Computed values

crystal	space group	case	observed	functional	V/N [Å³ per atom]
atokite (Pd$_{3}$Sn)	-	+0.75% biaxial strain in the (111) plane	unstrained Pd3Sn (Pm-3m): volume 15.61 Å³/atom (diffraction)	HSE06	16.2
BaV$_{2}$P$_{2}$	I4/mmm	-	-	r²SCAN+SOC	19.7
Pd$_{2}$P	Fm$\bar{3}$m	-	-	r²SCAN+rVV10	15.2
ordered Ga$_{0.2}$Al$_{0.8}$N	Imm2	-	-	SG4	10.6
Nb$_{5}$Al	Cmmm	-	-	PET-OMat-S (machine-learned potential)	17.9
Ni$_{5}$SnSb	P4/mmm	-	-	r2SCAN	13.9
Pb$_{2}$Ti$_{3}$O$_{8}$	C2/m	-	-	SevenNet-l3i5 (machine-learned potential)	14.2
beta-tin telluride	-	-	volume 31.11 Å³/atom (diffraction)	LDA	30.9
Mg$_{2}$ZrS$_{4}$	C2/m	-	-	MACE-MPA-0 (machine-learned potential)	23.5
LiScSSe	Cc	-	-	PBEsol	24.0
Ti$_{2}$Mo$_{2}$Rh	I4/mmm	-	-	rMS-RPBEl	15.3
Cu2Al2Te3Se	C2	-	-	PET-MAD-S 1.6 (machine-learned potential)	25.9
SrCdZnSi$_{2}$	I$\bar{4}$m2	-	-	SCAN	20.6
InGa4N2As3	R3m	at 6 GPa	-	r²SCAN+D3(BJ)	17.6
Zr$_{2}$W$_{2}$C$_{3}$	R$\bar{3}$m	-	-	HISS	12.4
TiRh$_{5}$	Cmmm	-1% uniaxial strain along [001]	-	PBEsol	13.6